formula & symmetry & system & theory & remark & result & experiment \\
\hline
Bi2Sb2SeTe5 & - & 2D sheet & GGA-PBEsol & doubtful & hole effective mass (harmonic mean over directions) 1.128 m_e & - \\
tetragonal HfZr3O8 & P-4m2 & +1.6% (110) biaxial strain & SevenNet-0 (machine-learned potential) & - & ΔE vs. the undeformed cell 5.858 meV atom⁻¹; average in-plane stress (tensile positive) 4.888 GPa & - \\
orthorhombic PtNiGeSi & Pmc2_1 & - & GGA-PBEsol & - & longest Pt–neighbour distance in the first coordination sphere 2.853 Å & - \\
Ag3Cl2Br & Immm & - & GGA-PBEsol & doubtful: it includes the strain energy of another functional's geometry & heat of formation -0.4 eV per atom & - \\
GaAl3N4 & Cm & -1% biaxial strain in the (001) plane & r2SCAN meta-GGA & - & hole effective mass (harmonic mean over directions) 0.689 m_e & - \\
cubic elemental tantalum & Fm-3m & - & GGA-PBEsol & - & mean atomic volume 18 Å³/atom & Ta (P-421m): volume 18.41 Å³/atom (diffraction) \\
orthorhombic HfTiSi4 & Amm2 & -1.5% [100] uniaxial strain & GGA-PBEsol & - & unit cell dimension a 3.549 Å; lattice parameter b 3.609 Å; unit cell dimension c 13.97 Å; theoretical density 6.288 g/cm3; nearest-neighbor distance averaged over all atoms 2.513 Å; minimum distance from Si to its nearest neighbors 2.393 Å & - \\
tetragonal MgCdTe2 & P-4m2 & -0.8% [001] uniaxial strain & GGA-PBE & without LO-TO splitting & highest optical phonon frequency at Γ 246 cm-1 & - \\
hexagonal VBC & P-6m2 & +2.4% (11-20) biaxial strain & GGA-PBE & - & calculated Eg 0.0 eV & - \\
trigonal Ga2PAs & P3m1 & at a pressure of 3 GPa & GFN1-xTB (tight binding) & without LO-TO splitting & highest optical phonon frequency at Γ 326 cm-1 & - \\
MnCoB2 & Pmn21 & +1.6% uniaxial strain along [100] & MS2 & - & total magnetic moment per atom 0.5 Bohr magnetons per atom & unstrained Co0.5Mn0.5B (alloy, Pnma): saturation moment per atom 0.4245 μB (VSM) \\
hexagonal Y2InGaO6 & P-6m2 & -2% [1-100] uniaxial strain & GGA-PBEsol & - & me* 0.37 m_e & - \\
zinc-blende SiGe & F-43m & - & GFN1-xTB (tight binding) & - & mean atomic volume 23 Å³/atom & - \\
InTeI & - & 2D sheet, +3% uniaxial strain along the shortest lattice vector & r2SCAN+D3(BJ) & - & electron affinity (EA) 4.4 eV & - \\
CaB2SnO6 & R-3 & -1.5% biaxial strain in the (10-10) plane & GGA-PBE & - & unit cell dimension c 16.10 Å; theoretical density 4.101 g/cm3; nearest-neighbor distance averaged over all atoms 1.551 Å; minimum distance from Sn to its nearest neighbors 2.074 Å; longest Sn–neighbour distance in the first coordination sphere 2.093 Å; ε⊥ (normal to the (10-10) plane) 1.013 % & unstrained CaB2SnO6 (nordenskioldine, dolomite type, R-3): a = 4.857, c = 16.066 Å; unstrained CaB2SnO6 (nordenskiöldine, R-3): density 4.2 g/cm³ \\
HfZrSe4 & - & 2D sheet, uniaxially strained in-plane by +2.4%, normal to a shortest lattice vector & HSEsol & - & calculated Eg 1.1 eV & - \\
W3MoS8 & Imm2 & +2% uniaxial strain along [100] & GFN1-xTB (tight binding) & doubtful & hole effective mass (harmonic mean over directions) 1.000 m_e & - \\
hexagonal Y2MoN2O2 & P-6m2 & at a pressure of 2.5 GPa & r2SCAN meta-GGA & - & mean atomic volume 13 Å³/atom & - \\
antiferrodistortive strontium titanium trioxide & - & - & PET-MAD-S 1.6 (machine-learned potential) & - & relative energy vs. the P63/mmc polymorph -41.25 meV atom⁻¹ & - \\
face-centered cubic cobalt metal & - & - & WC & - & DOS near EF (about ±0.2 eV) 1.124 states/eV per atom; avg. Fermi velocity vF 3.855 10⁵ m/s; spin polarization near EF -73.13 %; largest atomic spin magnetic moment 1.691 μ_B & Co (cubic close-packed (fcc), nanocrystalline, Fm-3m): ordered moment 1.8 μB (film, 21.6 nm, for Co, 300 K, SQUID magnetometry) \\
monoclinic Pb2SO5 & C2/m & -3% [010] uniaxial strain & MACE-MPA-0 (machine-learned potential) & - & ΔE vs. the undeformed cell 2.560 meV atom⁻¹; σ_uniaxial (tensile > 0) -1.646 GPa & - \\
cubic LiCaSn2 & F-43m & - & GGA-PBEsol & - & minimum optical phonon frequency ω_min at the Γ point (imaginary modes negative) 65.26 cm-1 & - \\
orthorhombic TiCoSi & Pnma & +1.2% [100]/[010] shear strain & GGA-PBEsol & - & nearest-neighbor distance averaged over all atoms 2.363 Å; minimum distance from Co to its nearest neighbors 2.258 Å; longest Co–neighbour distance in the first coordination sphere 2.320 Å & - \\
rhombohedral MgZn3S3Se & R3m & +1% [1-100] uniaxial strain & GGA-PBEsol & - & hole effective mass (harmonic mean over directions) 0.382 m_e; ΔE vs. the undeformed cell 0.456 meV atom⁻¹; σ_uniaxial (tensile > 0) 0.791 GPa & - \\